crystal	symmetry	system	functional	remark	volume per atom [Å³/atom]	experiment
orthorhombic Hg2STe	Pmmn	-	LDA	-	23.1	-
rutile NbO2	P42/mnm	-	GGA-PBE	-	12.0	NbO2 (I41/a): volume 11.72 Å³/atom (diffraction)
InGaP2	R-3m	-	GGA-PBEsol	-	18.4	-
Pd	-	-	GGA-PBE	-	15.4	volume 14.75 Å³/atom (diffraction)
orthorhombic Mo2W	Fmmm	+2% uniaxial strain along [001]	PET-OMat-S (machine-learned potential)	-	16.1	-
Si2GeO6	C222	+1% biaxial strain in the (100) plane	SevenNet-0 (machine-learned potential)	-	15.0	-
orthorhombic TiSiO4	Cmmm	-	SevenNet-l3i5 (machine-learned potential)	-	9.3	-
monoclinic V2NbTaO10	Pm	-2% uniaxial strain along [010]	GGA-PBE	-	13.3	-
orthorhombic Ru2CaSrO6	Amm2	-	SevenNet-0 (machine-learned potential)	-	12.0	-
rhombohedral PbSb2Te4	R-3m	-	LDA	-	31.6	-
Zn5S2SeTe2	Imm2	-	LDA	-	22.6	-
hexagonal V2SbTe	P-6m2	-	GGA-PBEsol	not the ground state	20.1	-
orthorhombic ZrGe3O8	C222	-0.5% biaxial strain in the (001) plane	rigid-ion Morse (force field)	-	11.2	-
marcasite-type NiSb2	-	-	CHGNet 0.3.0 (machine-learned potential)	-	21.6	volume 19.00 Å³/atom (diffraction)
hexagonal ZnMgSe2	P63mc	+1.2% biaxial strain in the (0001) plane	LDA	-	23.8	-
tetragonal NbTaK2O6	P4/mmm	at 15 GPa	MACE-MPA-0 (machine-learned potential)	-	12.3	-
Ge2ZrTiO6	Pmm2	-	LDA	-	12.6	-
In3Al3As2Sb4	P3m1	-	GGA-PBEsol	-	29.7	-
tetragonal SiO2	I41/amd	-	r²SCAN	-	8.5	SiO2 (P3121): volume 12.56 Å³/atom (diffraction)
rhombohedral CuAl	R-3m	-	EAM (force field)	-	13.0	CuAl (C2/m): volume 14.03 Å³/atom (diffraction)
W3MoO12	P4mm	at 16 GPa	LDA	-	12.7	-
orthorhombic RhRu11	Amm2	-	GGA-PBEsol	-	13.3	-
monoclinic Ru3Mo3P2	Pm	-	PET-MAD-S 1.6 (machine-learned potential)	-	14.3	-
C14 Laves phase Fe2Nb	-	+2% biaxial strain in the (0001) plane	GGA-PBE	-	13.3	-